First-principles data

tetragonal CoWSi$_2$ (P4/mmm, No. 123) was studied in MACE-MPA-0 (machine-learned potential), where its lowest optical phonon at the zone centre (negative if imaginary) equals 88.89 cm⁻¹.

PtSi5C5Sn (P3m1) was studied in PBEsol, where its volume equals 12.3 Å³ per atom.

trigonal ordered WS$_{1.5}$Se$_{0.5}$ (P3m1, No. 156) (+0.5% biaxial strain in the (0001) plane) was studied in PET-OMAD-S+D3(BJ) (machine-learned potential), where its energy relative to the unstrained cell equals 0.814 meV/atom and its mean in-plane stress, positive in tension equals 1.510 GPa.

Within PW91, orthorhombic CoRhLu (Imma, No. 74) (+3% biaxial strain in the (001) plane) is found to have a magnetic moment of 0.42 μB per atom.

tetragonal ordered SrTi$_{0.5}$Zr$_{0.5}$O$_3$ (P4/mmm, No. 123) was studied in PBE (remark: doubtful), where its electron effective mass equals 0.70 electron masses.

Within PBE, a sheet of TiSnS2Se2 (remark: doubtful: it includes the strain energy of another functional's geometry) is found to have a formation energy of -0.65 eV per atom.

Within rev-vdW-DF2, trigonal NiCoAsI (P3m1, No. 156) is found to have a volume of 20.4 Å³ per atom.

Within HSE06@PBE, trigonal ordered MoS$_{1.75}$Se$_{0.25}$ (P3m1, No. 156) (-4.5% biaxial strain in the (0001) plane) is found to have a calculated band gap of 1.28 eV.

Measurements on unstrained LaYS3 (P21/m) find a band gap of 2.0 eV (at an unstated temperature). LaYS3 (P3m1) (-0.5% uniaxial strain along [11-20]) was studied in GW (G0W0 from PBE), where its calculated smallest direct gap equals 3.088 eV.

ZnK4PAs (R3m) was studied in r²SCAN, where its formation energy equals -0.56 eV per atom.

In the lab, unstrained SiO2 (P3221) shows a volume of 12.56 Å³/atom (298 K, diffraction). Within Tersoff (force field), α-quartz SiO2 (P3121) (-3% biaxial strain in the (0001) plane) is found to have a volume of 13.3 Å³ per atom.

zinc-blende AlAs (F-43m, No. 216) (-3% uniaxial strain along [111], other dimensions held) was studied in PBE, where its energy relative to the unstrained cell equals 9.375 meV/atom and its uniaxial stress, positive in tension equals -4.261 GPa.

Within r²SCAN, orthorhombic BiInPd$_2$ (Pmn2$_1$, No. 31) (on the lattice of Pd2InSb) is found to have a density of states within about 0.2 eV of the Fermi level of 0.283 states/eV per atom.

V2Te3 (R-3) (-1% biaxial strain in the (0001) plane) was studied in optB86b-vdW, where its magnetic moment equals 0.80 μB per atom.

γ-Si3N4 (Fd-3m) (+1.5% biaxial strain in the (001) plane) was studied in r²SCAN, where its energy relative to the unstrained cell equals 6.937 meV/atom and its mean in-plane stress, positive in tension equals 8.761 GPa.

orthorhombic TaScO$_4$ (Cmmm, No. 65) (on the lattice of AlTaO4) was studied in PBE, where its static dielectric constant equals 36.0.

Within PBE+D3, an atomically thin sheet of PbCdO$_2$ (+1% biaxial strain in its plane) is found to have an electron effective mass of 0.74 electron masses.

Within PBE, GeSiO4 (F-43m) (on the lattice of SnSiO4) (remark: doubtful) is found to have a hole mass (harmonic mean over directions) of 1.882 m_e.

Within PBE+U, tetragonal Mn$_2$MgCa$_2$O$_7$ (I4/mmm, No. 139) is found to have a largest spin moment on one atom of 2.910 μB.

Within PBEsol, orthorhombic PtFe (Imm2, No. 44) (+3.6% shear strain between [100] and [010]) is found to have a mean distance to the nearest neighbour of 2.615 Å, a shortest distance from Pt to its first shell of neighbours of 2.599 Å and a longest distance from Pt to its first shell of neighbours of 2.772 Å.

monoclinic Nb$_4$Ta$_3$N$_7$ (C2/m, No. 12) (at 1.5 GPa) was studied in LDA, where its volume equals 10.3 Å³ per atom.

Within PET-OMat-S (machine-learned potential), rhombohedral ordered Nb$_{0.75}$Ta$_{0.25}$C (R-3m, No. 166) is found to have a bulk modulus of 292 GPa.

monoclinic HfSSe (P2/m, No. 10) (-0.5% uniaxial strain along [001]) was studied in PET-OMat-S+D3(BJ) (machine-learned potential), where its volume equals 22.9 Å³ per atom.

triclinic Te$_4$Se$_5$ (P1, No. 1) (P1 order with 67% unlike pairs) was studied in PBEsol, where its density equals 6.031 g/cm³, its mean distance to the nearest neighbour equals 2.596 Å, its lattice constant a equals 6.875 Å, its lattice constant b equals 6.895 Å and its lattice constant c equals 6.946 Å.

Within LDA, rhombohedral SnZrPb$_2$O$_6$ (R3m, No. 160) (-1.6% biaxial strain in the (0001) plane) is found to have a hole mass (harmonic mean over directions) of 0.789 m_e and a mean in-plane stress, positive in tension of -4.670 GPa.

tetragonal Al$_6$WTi (P4/mmm, No. 123) (-1.6% biaxial strain in the (001) plane) was studied in PET-OMAD-S (machine-learned potential), where its volume equals 14.7 Å³ per atom.

cubic Cr$_2$ZnO$_4$ (Fd-3m, No. 227) (spins ferromagnetic) was studied in PBE+U, where its largest spin moment on one atom equals 2.847 μB.

rhombohedral ordered K$_{0.5}$Li$_{0.5}$NbO$_3$ (R32, No. 155) was studied in SevenNet-0 (machine-learned potential), where its volume equals 12.6 Å³ per atom.

Measurements on As (R-3m) find a volume of 21.33 Å³/atom (78 K, diffraction). Within MACE-MPA-0 (machine-learned potential), simple cubic As is found to have a volume of 20.2 Å³ per atom.

Within PBEsol, NaCl-type CeC (on the lattice of CeN) (remark: without LO-TO splitting) is found to have a highest zone-center phonon of 217 cm⁻¹.

Within rev-vdW-DF2, MoVTe4 (P-6m2) (-0.75% biaxial strain in the (0001) plane) is found to have a density of states within about 0.2 eV of the Fermi level of 0.307 states/eV per atom, a spin polarisation near the Fermi level of -17.74 %, a largest spin moment on one atom of 0.851 μB, an energy relative to the unstrained cell of 1.151 meV/atom and a mean in-plane stress, positive in tension of -0.971 GPa.

Within PBEsol, CsRbIn2BrCl5 (Imm2) (on the lattice of CsRbAl2BrCl5) is found to have a mean distance to the nearest neighbour of 2.772 Å and a mean distance from the In site to its 6 nearest neighbours of 2.604 Å.